First-principles data

| formula | space group | system | functional | remark | result | experimental value |
|---|---|---|---|---|---|---|
| Ga4Te5Se | Cm | - | r2SCAN+D3(BJ) | - | energy of formation -0.32 eV per atom | - |
| NiCo$_5$ | P4/mmm | - | DFT (PBEsol) | - | bulk modulus 241 GPa | - |
| calcium pyrotantalate | P-1 | - | DFT (PBEsol) | without LO-TO splitting | top optical phonon 870 cm⁻¹ | - |
| BaCaGeBi | Pmmm | - | PET-OMAD-S (machine-learned potential) | - | shear modulus (Hill average) 25.29 GPa; Young's modulus (Hill average) 61.50 GPa; Poisson's ratio (Hill average) 0.216; longitudinal speed of sound in a polycrystal 3.333 km/s; transverse speed of sound in a polycrystal 2.006 km/s; elastic Debye temperature 211.8 K | - |
| ordered Ge$_{0.5}$Si$_{0.5}$C | R3m | - | r2SCAN meta-GGA | - | volume 11.1 Å³ per atom | - |
| ordered PbS$_{0.4}$Te$_{0.6}$ | C2/m | - | DFT (PBEsol) | doubtful: it relaxed to a cell whose proportions differ from the given one's by over 8% | hole mass (harmonic mean over directions) 0.106 m_e; shear modulus (Hill average) 28.45 GPa; Young's modulus (Hill average) 71.78 GPa; Poisson's ratio (Hill average) 0.261; longitudinal speed of sound in a polycrystal 3.280 km/s | - |
| beryllium sulfide | P-3m1 | (0001)-plane biaxial strain: -2% | r2SCAN+D3(BJ) | - | lowest optical phonon at the zone centre (negative if imaginary) 174.2 cm⁻¹ | - |
| orthorhombic bismuth metasilicate | Cmc2$_1$ | (100)-plane biaxial strain: -1.5% | DFT (PBEsol) | - | calculated band gap 2.88 eV | - |
| ordered AlTe$_{0.5}$S$_{0.5}$ | R3m | - | DFT-LDA | - | volume 20.5 Å³ per atom | - |
| TlCuMg$_4$ | I422 | - | HSE06 hybrid DFT | without LO-TO splitting | top optical phonon 232 cm⁻¹ | - |
| CuPtCaSr | F-43m | - | HSE06 hybrid DFT | - | calculated band gap 0.00 eV | - |
| TiVI6 | P-31m | - | HSE06+D3(BJ) | not the ground state | calculated band gap 0.81 eV | - |
| In2C3N6 | C2/m | - | r2SCAN meta-GGA | doubtful | hole mass (harmonic mean over directions) 2.547 m_e | - |
| ZnAu$_2$GeTe$_4$ | I-4 | - | BLYP | - | energy of formation -0.23 eV per atom | - |
| Bi$_3$AgS$_6$ | P-1 | uniaxial [010] strain of -1.6% | r2SCAN meta-GGA | - | lattice constant a 4.273 Å; lattice constant b 6.841 Å; lattice constant c 8.813 Å; density 6.211 g/cm³; mean distance to the nearest neighbour 2.573 Å; shortest distance from S to its first shell of neighbours 2.389 Å | - |
| Rb2AsAgCl6 | Fm-3m | on the lattice of Rb2ScAgCl6 | SCAN0 | - | calculated band gap 2.93 eV | - |
| PbSnSi$_2$O$_8$ | P2/m | - | r2SCAN+rVV10 | - | volume 10.2 Å³ per atom | - |
| hafnium indium carbide MAX phase | P6$_3$/mmc | external pressure of 8 GPa | PET-MAD-S 1.6 (machine-learned potential) | - | volume 16.5 Å³ per atom | - |
| NiCuAl | Imm2 | - | r2SCAN meta-GGA | - | density 7.024 g/cm³; mean distance to the nearest neighbour 2.484 Å; lattice constant a 2.700 Å; lattice constant b 3.275 Å; lattice constant c 7.978 Å; mean distance from the Ni site to its 12 nearest neighbours 2.559 Å | - |
| MoWSiN | Pmm2 | - | TM | - | density of states within about 0.2 eV of the Fermi level 0.400 states/eV per atom; mean Fermi velocity 3.761 10⁵ m/s; Drude plasma energy (mean over directions) 3.979 eV; resistivity times mean free path, ρλ (mean over directions) 15.02 10⁻¹⁶ Ω m² | - |
| trigonal barium disilicide | - | - | r2SCAN meta-GGA | - | volume 25.5 Å³ per atom | volume 25.20 Å³/atom (diffraction) |
| PbSiGe$_6$ | I-4 | - | optB86b-vdW | - | density of states within about 0.2 eV of the Fermi level 0.048 states/eV per atom | - |
| Ba3AlO4F | I4/mcm | - | r2SCAN+D3(BJ)-ATM | without LO-TO splitting | top optical phonon 706 cm⁻¹ | - |
| CuPd | P3m1 | on the lattice of RhPd | vdW-DF3-opt2 | - | density of states within about 0.2 eV of the Fermi level 0.626 states/eV per atom; mean Fermi velocity 5.190 10⁵ m/s | - |